| compound | symmetry | case | experiment | method | remark | result |
|---|---|---|---|---|---|---|
| zinc tin trioxide | C2/m, #12 | +3.6% uniaxial strain along [010], other dimensions held | unstrained ZnSnO3 (R-3): band gap 3.7 eV (powder, optical absorption) | GGA-PBEsol | - | computed energy gap 0.57 eV |
| orthorhombic magnesium germanium nitride | Pna21, #33 | - | - | GGA-PBE | - | hole effective mass mh* harmonically averaged over directions 0.571 mₑ |
| Ag4Pd | Ccce | on the lattice of Ag4In | - | TPSS | - | near-Fermi-level density of states (DOS, window half-width ≈ 0.2 eV) 0.310 states/eV per atom |
| Zn3SiO5 | P4/nmm, #129 | - | - | rigid-ion Morse (force field) | - | cell volume per atom 10.4 Å3/atom |
| Sc2AlN3 | P-3m1, #164 | - | - | HSEsol | - | computed energy gap 1.40 eV |
| NbTi3O8 | C2/m | +1.2% biaxial strain in the (001) plane | - | GGA-PBE | doubtful: the average over energy may be far from the value at the Fermi level itself, and can even change the other way | near-Fermi-level density of states (DOS, window half-width ≈ 0.4 eV) 0.361 states/eV per atom; electron spin polarization in an energy window around EF 30.98 % |
| KScZr2O6 | Amm2, #38 | at 16 GPa | - | HSEsol | - | computed energy gap 5.25 eV |
| ZnIn2SiO6 | I4/m, #87 | - | - | LDA | - | average electron effective mass 0.30 mₑ |